DFT results

[r²SCAN] tetragonal ThGeO₄ in I4₁/a, tetragonal: G-modulus = 71 GPa, tensile modulus = 189 GPa
[r²SCAN] CaAgSn in P-6m2: G-modulus = 34 GPa, tensile modulus = 83 GPa
[r²SCAN] orthorhombic Pd₄SnSb₃ in Imm2, orthorhombic: G-modulus = 35 GPa, tensile modulus = 95 GPa
[r2SCAN+rVV10] tetragonal Cd₂TeSe in P4̄m2, tetragonal: G-modulus = 14 GPa, tensile modulus = 38 GPa
[r2SCAN+rVV10] orthorhombic Ba₃AlAs₃ in Cmce, orthorhombic: G-modulus = 20 GPa, tensile modulus = 52 GPa
[r²SCAN] monoclinic SrCaCoN₂ in C2/m, monoclinic: G-modulus = 26 GPa, tensile modulus = 67 GPa
[r²SCAN] orthorhombic CdAl₄As₄S in Imm2, orthorhombic: G-modulus = 38 GPa, tensile modulus = 97 GPa
[r²SCAN] HfZrPt6 in P63/mmc: G-modulus = 111 GPa, tensile modulus = 290 GPa
[r²SCAN] monoclinic AgSn₂Sb₃ in Cc, monoclinic: G-modulus = 18 GPa, tensile modulus = 48 GPa
[r²SCAN] monoclinic MgTeO₄ in P2/c, monoclinic: G-modulus = 85 GPa, tensile modulus = 213 GPa
[r²SCAN] Hf2FeAl3 in R-3m: G-modulus = 99 GPa, tensile modulus = 237 GPa
[r²SCAN] Li2AgGa in F-43m: G-modulus = 28 GPa, tensile modulus = 72 GPa
[r2SCAN+U] α-NiMoO4 in C2/m: G-modulus = 52 GPa, tensile modulus = 138 GPa
[r2SCAN+U] monoclinic MgNiP₂O₇ in C2, monoclinic: G-modulus = 68 GPa, tensile modulus = 176 GPa
[r²SCAN] orthorhombic Ca₃Ga₄O₉ in Cmm2, orthorhombic: G-modulus = 44 GPa, tensile modulus = 115 GPa
[r²SCAN] tetragonal Nb₄Fe₄Si₇ in I4/mmm, tetragonal: G-modulus = 128 GPa, tensile modulus = 315 GPa
[r²SCAN] monoclinic Ca₄Au in C2/m, monoclinic: G-modulus = 10 GPa, tensile modulus = 26 GPa
[r²SCAN] Zn2GeTe4 in I-4: G-modulus = 21 GPa, tensile modulus = 53 GPa
[r²SCAN] KTaF6 in P42/mcm: G-modulus = 4 GPa, tensile modulus = 11 GPa
[r²SCAN] tetragonal LiBeAs in P4/nmm, tetragonal: G-modulus = 38 GPa, tensile modulus = 92 GPa
[r²SCAN] Ti3GeC2 in P63/mmc: G-modulus = 139 GPa, tensile modulus = 334 GPa; vs measured: shear modulus 145 GPa (polycrystal, 298 K, resonant ultrasound spectroscopy), Young's modulus 340 GPa (300 K, ultrasonic pulse echo)
[r²SCAN] tetragonal SrAu₂Al₂ in P4/nmm, tetragonal: G-modulus = 30 GPa, tensile modulus = 80 GPa
[r²SCAN] MgCdSeS in Pna21: G-modulus = 17 GPa, tensile modulus = 47 GPa
[r²SCAN] tetragonal Y₂MgGe₂ in P4/mbm, tetragonal: G-modulus = 62 GPa, tensile modulus = 147 GPa